DFT results

Task: estimate the PBEsol+DMFT at 600 K, paramagnetic result for NaNi2O4 [P21/m].
Answer: largest single-axis instantaneous local moment from dynamical mean-field theory 1.34 Bohr magnetons, DMFT long-time local moment along one axis in the paramagnetic state, maximum over sites 0.9 Bohr magnetons and paramagnetic DMFT band gap 0.2 eV

Q: What does PBEsol+DMFT at 600 K, paramagnetic give for Li3Ni4SbO8 [C2/m]?
A: The largest single-axis instantaneous local moment from dynamical mean-field theory is 1.92 Bohr magnetons, the DMFT long-time local moment along one axis in the paramagnetic state, maximum over sites is 1.9 Bohr magnetons and the DMFT band gap in the paramagnetic phase is 3.0 eV.

Q: What does PBEsol+DMFT at 600 K, paramagnetic give for Ca2AlCrO5 [Ima2]?
A: The largest single-axis instantaneous local moment from dynamical mean-field theory is 3.03 Bohr magnetons, the DMFT long-time local moment along one axis in the paramagnetic state, maximum over sites is 2.9 Bohr magnetons and the DMFT band gap in the paramagnetic phase is 2.4 eV.

Q: What does PBEsol+DMFT at 600 K, paramagnetic give for Sr2FeTaO6 [P21/c]?
A: The largest single-axis instantaneous local moment from dynamical mean-field theory is 4.72 Bohr magnetons, the DMFT long-time local moment along one axis in the paramagnetic state, maximum over sites is 4.7 Bohr magnetons and the DMFT band gap in the paramagnetic phase is 2.8 eV.
When Sr2FeTaO6 (alloy, Pnma) is measured, the band gap is 2.08 eV (nanostructure, diffuse reflectance).

Q: What does PBEsol+DMFT at 600 K, paramagnetic give for Co2SiO4 (cobalt orthosilicate) [Fd-3m]?
A: The largest single-axis instantaneous local moment from dynamical mean-field theory is 2.90 Bohr magnetons, the DMFT long-time local moment along one axis in the paramagnetic state, maximum over sites is 2.9 Bohr magnetons and the DMFT band gap in the paramagnetic phase is 4.2 eV.

Q: What does PBEsol+DMFT at 600 K, paramagnetic give for Ni4TiGeO8 [F-43m]?
A: The largest single-axis instantaneous local moment from dynamical mean-field theory is 1.91 Bohr magnetons, the DMFT long-time local moment along one axis in the paramagnetic state, maximum over sites is 1.9 Bohr magnetons and the DMFT band gap in the paramagnetic phase is 4.0 eV.

Q: What does PBEsol+DMFT at 600 K, paramagnetic give for RbFeMo2O8 (rubidium iron molybdate) [P-3m1]?
A: The largest single-axis instantaneous local moment from dynamical mean-field theory is 4.69 Bohr magnetons, the DMFT long-time local moment along one axis in the paramagnetic state, maximum over sites is 4.7 Bohr magnetons and the DMFT band gap in the paramagnetic phase is 3.2 eV.

Q: What does PBEsol+DMFT at 600 K, paramagnetic give for Mn(HCO3)2 [P21/c]?
A: The largest single-axis instantaneous local moment from dynamical mean-field theory is 4.87 Bohr magnetons, the DMFT long-time local moment along one axis in the paramagnetic state, maximum over sites is 4.9 Bohr magnetons and the DMFT band gap in the paramagnetic phase is 4.6 eV.